formula, space group, system, theory, result, experiment
Na2MgMn3O8, R-3m, -, r2SCAN meta-GGA, net spin moment 0.64 μ_B/atom, -
Co2HfSi2, I4/mmm, "(100) surface, 7.4 Å film", GGA-PBE, vacuum work function 4.58 eV, -
monoclinic Hg2P3Cl (001) surface, C2/c, film thickness 15.0 Å, GGA-PBEsol, surface energy σ 0.67 J m⁻², -
TiCrCl6, -, 2D sheet, DFT-LDA, net spin moment 0.50 μ_B/atom, -
NaCl-type CdSe (110) surface, -, film thickness 8.0 Å, GGA-PBEsol, vacuum work function 5.02 eV, -
rhombohedral SbVC2, R3m, -, PBE+D3(BJ), enthalpy of formation 0.78 eV/atom, -
RuVO4, Cmmm, "(100) surface, 6.5 Å film", GGA-PBEsol, density of electronic states g(E) within roughly 0.2 eV on either side of the Fermi level 0.471 states/eV per atom, -
A-type Y2O3, P-3m1, -, GGA-PBE, atomic volume 13.8 A^3/atom, "Y2O3 (Ia-3): volume = 14.90 Å³/atom (295 K, diffraction)"
Ni, Fm-3m, "(110) surface, 18.4 Å film", GGA-PBEsol, net spin moment 0.65 μ_B/atom, -
MgZnW2O8, P2, "V substituting for W (site 2 of 2), 1 in 4", GGA-PBE, net magnetic moment of the simulation cell (spin only) 1 Bohr magnetons; maximum atom-resolved spin moment 0.209 Bohr magnetons, -
trigonal BeCl2, P-3m1, "2D sheet, N = 3 layers", r²SCAN+D3(BJ), energy of cleavage 0.24 J m⁻², -
tetragonal Ga3AsSb2 (100) surface, I-4m2, film thickness 4.2 Å, DFT-LDA, VBM depth below vacuum 5.02 eV, -